DFT results

Task: estimate the G0W0@r2SCAN (with r2SCAN's spin-orbit coupling added) result for CdAl4Sb4S (R3m).
Answer: computed least direct gap by G0W0 with spin-orbit coupling 1.36 eV and computed excess of the least direct gap over the band gap by G0W0 with spin-orbit coupling 0.00 eV

Task: estimate the HSE06 hybrid DFT result for pyrochlore calcium pyrotantalate.
Answer: volume 13 Å³/atom
Experiment gives Ca2Ta2O7 (Fd-3m) a volume of 12.67 Å³/atom (diffraction).

Task: estimate the r2SCAN meta-GGA result for the (20-25) surface of Ti13Co8Al9 (R3m).
Answer: surface energy 2.3 J/m2

Q: What does r2SCAN meta-GGA give for YTaN2 (Pnma)?
A: The bulk modulus is 230 GPa.

Task: estimate the a hybrid's calculation of manganese's light (HSE06 ΔSCF on r2SCAN+U's structure, scaled to measurement) result for CaAl2O4 (P21).
Answer: energy of Mn²⁺'s emission 2.134 eV

Q: What does r2SCAN meta-GGA give for the (01-12) facet of Ni5O8 (R-3m) (remark: may be polar)?
A: The surface energy is 1.2 J/m2.

Task: estimate the band alignment in G0W0 (on r2SCAN's bands) result for the (110) facet of InP (indium phosphide).
Answer: ionisation energy by G0W0 5.98 eV and electron affinity by G0W0 4.54 eV
When it is measured, the ionisation energy is 5.69 eV ((110) face, photoelectric threshold) and the electron affinity is 4.38 eV (single crystal, (110) face, photoelectric threshold minus gap).

Q: What does MS2 give for Pd2PtBi (Pmma)?
A: The magnetic moment is 0.0 μB/atom.

Task: estimate the r2SCAN meta-GGA result for Ce4Ni3Pt (Pmm2).
Answer: formation energy -0.5 eV/atom

Task: estimate the r2SCAN+rVV10 result for Ga6S7 (P2_1/m).
Answer: density 4.37 g/cm³, energy above competing phases 162 meV/atom and cohesive energy 3.68 eV/atom

Q: What does r2SCAN meta-GGA give for Ca2Pd9As3 (C2/c)?
A: The bulk modulus is 113 GPa.

Q: What does r2SCAN meta-GGA give for the point defect H_i in ScFeGa3 (Pm-3m)?
A: The binding energy of one added H atom is -0.41 eV, the volume that one added H atom takes up is 2.1 Å³ and the change of the cell's net moment with one H atom added is 0.15 μB.